Simulation summary

compound  symmetry  case  method  remark  result  lab value
TiPd3Zn2 intermetallic  P4/mmm, #123  -  HSE06 hybrid DFT  doubtful: it includes the strain energy of another functional's geometry  ΔEf -0.72 eV per atom  -
I3BrCl4  Pm, #6  -  r²SCAN+D3(BJ)  -  ΔEf -0.34 eV per atom  -
potassium selenide  Pnma, #62  -  PET-OMat-S+D3(BJ) (machine-learned potential)  -  atomic volume 32.9 A^3/atom  K2Se (Fm-3m): volume 37.69 Å³/atom (diffraction)
cubic boron arsenide  -  P = 6 GPa  r2SCAN meta-GGA  -  static dielectric constant ε0 9.3  -
BaSr2Y4O9 (barium strontium yttrium oxide)  R3, #146  -  r2SCAN meta-GGA  doubtful  harmonic mean of the directional hole effective masses 1.677 m0  -
BaBiSbO6  P312  -  rSCAN  doubtful: it includes the strain energy of another functional's geometry  E_mix (ref. BaSb2O6 and BaBi2O6, both P-31m) 3.968 meV per atom  -
low cristobalite (silica)  -  biaxially strained by -0.5% in the (001) plane  HSE06 hybrid DFT  -  atomic volume 15.1 A^3/atom  unstrained SiO2 (P41212): volume 14.40 Å³/atom (338 K, diffraction)
Mg3RbCsSiAs4  P2, #3  +4.5% [010]/[100] shear strain  r2SCAN meta-GGA  without LO-TO splitting  highest-frequency Γ mode without LO–TO splitting 379 cm^-1  -
zinc blende ZnS  F-43m, #216  -  WC  -  atomic volume 19.2 A^3/atom  volume 19.84 Å³/atom (diffraction)
TiZrCSe  P-6m2, #187  -  r2SCAN meta-GGA  -  atomic volume 15.0 A^3/atom  -
Zr3S2Se2Te2  P3m1, #156  -  r²SCAN+D3(BJ)  -  crystallographic density Dx 5.262 g/cm³; average nearest-neighbor distance 2.679 Å; unit cell dimension a 3.806 Å; lattice parameter c 18.90 Å; average distance from the Zr site to its 6 nearest neighbors 2.719 Å  -
SrPt2GaAl intermetallic  I-4m2, #119  -  GGA-PBEsol  -  bulk modulus B 103 GPa  -
MoS3  Imma  -  HISS  without LO-TO splitting  highest-frequency Γ mode without LO–TO splitting 473 cm^-1  -
CoSn2I6 (cobalt tin iodide)  C2/m, #12  at the lattice parameters of CoPb2I6  r²SCAN+rVV10  without LO-TO splitting  highest-frequency Γ mode without LO–TO splitting 159 cm^-1  -
CdZn3Be2Se2Te4  C2, #5  +1% uniaxial deformation along [100]  GGA-PBEsol  -  E_strained − E_unstrained 0.383 meV per atom; uniaxial stress (tension positive) 0.498 GPa  -
Ni2AuZn3  P4/mmm  -  MACE-MPA-0 (machine-learned potential)  doubtful: it relaxed to a cell whose proportions differ from the given one's by over 8%  single-crystal elastic constant C44 64.73 GPa; Poisson's ratio (Voigt–Reuss–Hill average) 0.374; polycrystalline longitudinal elastic wave velocity vl 4.070 km s⁻¹; transverse wave speed cT in a polycrystalline solid 1.823 km s⁻¹; θD from the mean sound velocity 257.3 K  -